Simulation summary

LDA predicts that Se5S (P1, No. 1) (-2% uniaxial strain along [001]) has a volume of 22.5 Å³/atom. LDA gives CoNiSi2 (P21) a volume of 10.6 Å³/atom. PBE+U gives Cs2RbMnF6 (I4/mmm) a volume of 20.7 Å³/atom. PBEsol gives Pb2SiGe3 (Cm, No. 8) (+1.2% uniaxial strain along [001]) a volume of 27.8 Å³/atom. r2SCAN gives In3P2As (Pmn21, No. 31) a volume of 26.6 Å³/atom. PET-MAD-S 1.6+D3(BJ) (machine-learned potential) predicts that LiGaSiO4 (C2/m, No. 12) (at 12 GPa) has a volume of 8.6 Å³/atom. In the lab, LiGaSiO4 (R3) at ambient pressure shows a volume of 11.64 Å³/atom (diffraction). vdW-DF2 predicts that RuO2 (P42/mnm, No. 136) has a volume of 11.4 Å³/atom. In experiments on it, the volume is 10.46 Å³/atom (diffraction). rev-vdW-DF2 gives SnGe4STe4 (R3m) (+2.4% biaxial strain in the (0001) plane) a volume of 27.7 Å³/atom. LDA gives Cd6As3P (R-3m, No. 166) a volume of 24.4 Å³/atom. PBEsol predicts that Ag2PbPAs (P4mm, No. 99) has a volume of 23.5 Å³/atom. PBEsol gives CoFeB (Ima2, No. 46) (-1.6% biaxial strain in the (001) plane) a volume of 8.4 Å³/atom. PET-OMat-S (machine-learned potential) gives RuNi2Cu (P-6m2) a volume of 12.0 Å³/atom. PET-OMAD-S (machine-learned potential) gives HfTi2N3 (P-3m1, No. 164) a volume of 10.0 Å³/atom. PBEsol gives NiCu9 (P-6m2, No. 187) (-1% uniaxial strain along [11-20]) a volume of 11.2 Å³/atom. PBEsol predicts that YAl5N6 (P-3m1, No. 164) (at 4 GPa) has a volume of 9.1 Å³/atom. PW91 gives HgZnSe2 (P3m1, No. 156) (+2.4% uniaxial strain along [1-100]) a volume of 27.6 Å³/atom.